How well do first-principles methods describe CoP2 (P21/c)?

Density. Experiment gives 5.08 g/cm³ (monoclinic, 300 K). Calculations give 5.29 g/cm³ with PBEsol, 5.21 g/cm³ with r2SCAN+rVV10, 5.17 g/cm³ with r2SCAN and 5.11 g/cm³ with PBE.

Band gap. Experiment gives 0.34 eV (powder, temperature dependence of resistivity). Calculations give 0.49 eV with vdW-DF-cx, 0.48 eV with PBE, 0.51 eV with PBEsol, 1.18 eV with PBE0, 0.93 eV with r2SCANh, on the r2SCAN structure, 0.56 eV with r2SCAN, 1.38 eV with PBE0, on the r2SCAN structure, 0.77 eV with HSE06, 0.49 eV with PBE+D3, 0.32 eV with HLE17, on the r2SCAN structure, 0.70 eV with an optimally tuned hybrid, on the r2SCAN structure, 0.49 eV with PW91, 0.53 eV with LDA and 0.47 eV with revPBE.